First-principles data

compound  symmetry  theory  volume [A^3/atom]  measured
Sr4Co3IrO12  #229  DFT (r2SCAN)  11.6  -
FeRu3Al4  #229  DFT (r2SCAN)  13.1  -
CaCu2Te2  P-3m1  r²SCAN+rVV10  23.5  -
Sc2Te  #12  r²SCAN+rVV10  26.2  -
RuIrSb2Te2  #14  DFT (r2SCAN)  22.4  -
YZn2AuO4  #164  DFT (r2SCAN)  13.9  -
Cs2NaScH6  #225  r²SCAN+rVV10  17.8  -
monoclinic Ga2S3  Cc  HSEsol  21.3  volume 21.34 Å³/atom (294 K, diffraction)
ZrRh3Ge2  #194  DFT (r2SCAN)  15.3  -
Fe4Ir3Al  #47  DFT (r2SCAN)  13.1  -
NiPt  #166  DFT (r2SCAN)  13.4  -
Pd2Te7  #148  r²SCAN+rVV10  26.4  -
Ta2MoO8  #63  r²SCAN+rVV10  13.8  -
Li4RhTa7O22  #5  r²SCANh  11.8  -
PtCu6Ga  #225  DFT (r2SCAN)  12.4  -
Cu8Cd15In8BPS31  #1  r²SCANh  22.6  -
LiMg4AlV4O10  #11  r²SCAN+U  9.4  -
Y2GeSe  R-3m  hybrid DFT (HSE06)  25.0  -
Cr4Ge2O9Cl2  #150  r²SCAN+U+rVV10  15.1  -
Ca6Au5Sb  #71  DFT (r2SCAN)  24.4  -
Ge3Mo4N3  #193  DFT (r2SCAN)  13.1  -
CoNiBeSi  #216  BEEF-vdW  10.0  -
CdHfN2  #166  r²SCAN+rVV10  12.6  -
Ba3PbBi4O12  #1  PBE0  16.4  -